First-principles data

Task: estimate the DFT-HSE06 result for Cu2CdSnSe3S (space group Cm).
Answer: theoretical smallest direct band-gap energy E_g,dir 0.76 eV

Task: estimate the DD-r²SCANH with spin-orbit coupling result for CuAu-ordered GaAlAs2 (space group P-4m2).
Answer: theoretical band-gap energy 1.8 eV

Task: estimate the DFT-r2SCAN result for a (112)-oriented Ba2YCu2CoO7 surface (space group Pmmm).
Answer: surface formation energy 1.0 J/m^2

Task: estimate the r²SCAN, from the Fermi surface result for NbWNi6 (space group Pmm2).
Answer: ⟨ω_p⟩ 3.26 eV

Q: What does DFT-HSE06 give for AgIn2PSe2 (space group I-4m2)?
A: The electron Fermi-surface complexity factor calculated with the HSE06 hybrid functional is 0.9, the m_e* (HSE06, lightest direction) is 0.09 m_e, the maximum eigenvalue of the electron effective mass tensor at the HSE06 level is 0.11 m_e, the smallest HSE06-calculated vertical energy difference between the electron band and the next band near the CB edge is 1.69 eV, the assured HSE06 conduction-band complexity factor is 0.9 and the assured electron DOS mass m_de calculated with the HSE06 hybrid functional is 0.09 m_e.

Task: estimate the DFT-r2SCAN result for a (10-2)-oriented Sr2P2S6 surface (space group P21/c).
Answer: surface formation energy 0.3 J/m^2

Task: estimate the DFT-r2SCAN result for NbNiAs2 (space group Pnma).
Answer: E_f -0.6 eV atom⁻¹

Q: What does DFT-r2SCAN give for Ta2Ge (space group I4/mcm)?
A: The density is 14.37 g/cm³, the ΔE vs. competing phases is 59 meV atom⁻¹, the E_coh per atom is 6.93 eV atom⁻¹ and the total density of states (TDOS) at E_F is 0.59 per eV per atom.

Task: estimate the r²SCAN+U result for Na2CuFeO4 (space group P2/m).
Answer: modulus of elasticity in shear 61 GPa and Young's modulus E 152 GPa

Task: estimate the r²SCAN+U result for monoclinic Bi3FeMo2O12 (temperature: 600).
Answer: four-phonon contribution to the total scattering rate of heat-carrying phonons at 600 K (BTE, r2SCAN+U) 15.0 % and MFP above which phonons contribute half of κ_L at 600 K from the Boltzmann transport equation with r²SCAN+U 6.6 nm

Q: What does DFT-r2SCAN give for a (001)-oriented Sb3SiSe6 surface (space group R3) (remark: perhaps lowered by a distortion)?
A: The surface formation energy is 0.1 J/m^2.

Q: What does r²SCAN+rVV10 give for the (001) surface of NdSb3Te6 (space group P21/m)?
A: The surface formation energy is 0.3 J/m^2.

Q: What does DFT-r2SCAN give for Rb2Pt(CN)4 (space group Imma)?
A: The density is 3.36 g/cm³, the ΔE vs. competing phases is -7 meV atom⁻¹ and the E_coh per atom is 5.43 eV atom⁻¹.

Q: What does r²SCANh give for La3SbO3 (space group C2/m)?
A: The static ε_r is 26.

Q: What does r²SCAN with independent particles and HSE06's gap give for Ba4Zr3TiO12 (space group P4/mmm)?
A: The V_d is 28.0, the spread in the absorption edge across light polarizations is 0.79 eV, the high-frequency dielectric constant ε_∞ in the independent-particle approximation is 4.37, the photovoltaic efficiency limit for an absorber thickness of 500 nm is 0.8 % and the α(589 nm) is 0.00 per μm.

Task: estimate the r²SCAN+rVV10 result for Mg2HgZn2Se5 (space group Cmc21).
Answer: density 5.13 g/cm³, ΔE vs. competing phases 24 meV atom⁻¹ and E_coh per atom 3.07 eV atom⁻¹

Task: estimate the r²SCAN linear response, Monte Carlo result for Hf3Co8Cu (space group R3m) (transition: Curie).
Answer: Curie temperature from linear-response exchange parameters 717 K

Task: estimate the DFT-r2SCAN result for Lu5Co2B6 (space group R-3m).
Answer: E_f -0.6 eV atom⁻¹

Task: estimate the Boltzmann equation in r²SCAN result for Cu2ZnO4 (space group I41/amd) (temperature: 300).
Answer: mean κ_lat at T = 300 K obtained by solving the phonon Boltzmann equation with r2SCAN force constants 24.00 W m-1 K-1, minimum principal component of κ_ph(300 K) from the BTE at the r²SCAN level 7.01 W m-1 K-1, κ_ph anisotropy ratio (max/min, 300 K, r2SCAN-BTE) 4.63, mean relative phonon linewidth at 300 K (BTE, r2SCAN) 1.22 % and Wigner coherence term as a fraction of the total lattice thermal conductivity at 300 K (r2SCAN, Boltzmann transport) 2.37 %

Q: What does DFT-HSE06 give for β-AgAlO2?
A: The magnetization M is 0.0 μB/atom.

Task: estimate the r²SCANh result for chalcopyrite AgAlTe2 (remark: without LO-TO splitting).
Answer: highest phonon wavenumber at q = 0 (without LO–TO splitting) 318 1/cm

Task: estimate the DFT-r2SCAN result for CaAgSn (space group Pnma).
Answer: magnetization M 0.0 μB/atom

Task: estimate the DFT-HSE06 result for MnSnO4 (space group I41md).
Answer: theoretical smallest direct band-gap energy E_g,dir 2.60 eV and theoretical band gap including spin-orbit coupling 2.44 eV

Q: What does DFT-r2SCAN give for Na2MgSiO4 (space group Pc)?
A: The mean atomic volume is 13 A^3/atom.
As measured, it has a volume of 12.65 Å³/atom (diffraction).

Q: What does DFT-HSE06 give for Nd2MgSnO6 (space group P21/c) (remark: 4f moments left out)?
A: The magnetization M is 0.0 μB/atom.

Task: estimate the DFT-HSE06 result for BeCdGe2As4 (space group I-4).
Answer: electron Fermi-surface complexity factor calculated with the HSE06 hybrid functional 1.9, m_e* (HSE06, lightest direction) 0.21 m_e, maximum eigenvalue of the electron effective mass tensor at the HSE06 level 0.29 m_e, smallest HSE06-calculated vertical energy difference between the electron band and the next band near the CB edge 0.66 eV, assured HSE06 conduction-band complexity factor 1.9 and assured electron DOS mass m_de calculated with the HSE06 hybrid functional 0.32 m_e

Task: estimate the a photodiode's simulation (drift-diffusion, with HSE06's gap and AMSET on r²SCAN's bands) result for GeTe2 (space group P21/c).
Answer: photodiode f_3dB 1.31 GHz, bandwidth-efficiency product 1.31 GHz, saturation photocurrent density 60.8 A/cm² and QE at 355 nm 100 %

Task: estimate the DFT-r2SCAN result for Ru5Si3 (space group Pbam).
Answer: bulk modulus B_0 268 GPa

Task: estimate the DFT-r2SCAN result for Sc2SeO6 (space group P212121).
Answer: bulk modulus B_0 168 GPa

Task: estimate the an independent-particle absorption spectrum (r²SCAN, shifted to G0W0's gap) result for Ba2Nb2O7 (space group P-1) (gap: G0W0, wavelength: 800, thickness: 500).
Answer: theoretical optical absorption edge minus bandgap 0.05 eV, index of refraction n for 800 nm light 1.83 and 800 nm birefringence 0.039

Q: What does DFT-r2SCAN give for CaCd3O4 (space group Cmmm)?
A: The mean atomic volume is 13 A^3/atom.

Q: What does r²SCAN+rVV10, from the Fermi surface give for CaAg3Ge (space group P4/nmm)?
A: The ⟨ω_p⟩ is 4.19 eV.